First-principles data

crystal & space group & case & functional & remark & magnetic moment [Bohr magnetons per atom] & lab value \\
\hline
Co$_{2}$AuIn & P4/mmm & - & LDA & - & 0.44 & - \\
VIr$_{2}$Ga & Fm-3m & - & LDA & - & 0.43 & - \\
ZrScFePd & I4/mmm & - & vdW-DF-cx & - & 0.13 & - \\
VFe$_{3}$ & Pm-3m & +0.5% [111] uniaxial strain & r²SCAN-L & doubtful & 1.19 & - \\
antiperovskite Mn$_{3}$SnN & - & - & HSE06 & - & 2.74 & saturation moment per atom = 0.396 μB (perovskite, ferromagnetic, per Mn atom) \\
ilmenite-type MnGeO3 & R-3 & - & DD-RSH-CAM & - & 0.00 & - \\
VPd$_{3}$ & R-3m & - & PBEsol+SOC & - & 0.30 & - \\
ScNbFe4 & F-43m & - & HSE06 & - & 1.34 & Sc0.5Nb0.5Fe2 (alloy, P63/mmc): saturation moment per atom = 0.1433 μB (4 K, magnetometry) \\
Fe2CoGa & F-43m & - & r2SCAN & - & 1.60 & Fe2CoGa (L2_1, Fm-3m): saturation moment per atom = 1.27 μB \\
CuSiO$_{3}$ & Pmma & - & HSE06 & not the ground state & 0.20 & - \\
Ce$_{3}$AlN & Pm-3m & - & PBEsol & - & 0.34 & - \\
NbCo$_{5}$ & F-43m & at a pressure of 6 GPa & r²SCAN+rVV10 & - & 1.23 & - \\